Measurements on PbTiO3 (P4mm) find a volume of 12.68 Å³/atom (298 K, diffraction). Within optB88-vdW+U, cubic perovskite PbTiO3 (relaxed from Pm-3m) is found to have a V/N of 12.6 Å^3/atom. Within DFT (PBEsol), InAlN2 (R3m) (at 6 GPa) (remark: doubtful) is found to have a mean high-frequency relative permittivity of 6.394. In the lab, unstrained AlSb (F-43m) shows a volume of 28.86 Å³/atom (diffraction). Within DFT (PBE), wurtzite AlSb ((0001) plane strained biaxially by +2.4%) is found to have a V/N of 31.2 Å^3/atom. Ga2Al2N3As (Cm) (+1.5% uniaxial strain along [001]) was studied in PET-OMAD-S (machine-learned potential), where its V/N equals 13.5 Å^3/atom. ScMg3 (Pm-3m) was studied in PET-OMat-S (machine-learned potential), where its V/N equals 23.0 Å^3/atom. Within DFT (PBEsol), rock-salt SnTe ((110) plane strained biaxially by -1%) is found to have a strain energy per atom of 2.087 meV atom⁻¹ and an average in-plane stress (tensile positive) of -1.000 GPa. Sr2TiTaO6 (I4/m, no. 87) was studied in MACE-MPA-0 (machine-learned potential), where its E_form equals -3.20 eV per atom. Within MACE-MPA-0 (machine-learned potential), ordered PbHf0.5Ti0.5O3 (P4mm, no. 99) is found to have a lowest ω_opt(Γ) (< 0 if imaginary) of -92.91 1/cm.